Calculated properties

formula; space group; observed; functional; remark; result
orthorhombic BaVOF4; Fdd2; a = 7.92, b = 27.608, c = 7.375 Å (diffraction, on the paper's own axes); PBE+U; -; "lattice parameter along the a axis 8.014 Å; lattice constant b 28.12 Å; lattice parameter c 7.504 Å"
Hg; P6/mmm; -; DFT-PBE; doubtful; lattice parameter along the a axis 5.560 Å
tetragonal CsCuTiN2; P-4m2; -; DFT-PBEsol; -; "lattice parameter along the a axis 3.589 Å; lattice parameter c 6.723 Å; crystallographic density Dx 5.223 g/cc; avg. NN distance rNN 2.218 Å"
1T-HfSe2; P-3m1; a = 3.742, c = 6.153 Å (powder X-ray diffraction), density = 7.46 g/cm³; r2SCAN+D3(BJ); -; "lattice parameter along the a axis 3.743 Å; lattice parameter c 6.199 Å; crystallographic density Dx 7.425 g/cc; avg. NN distance rNN 2.662 Å"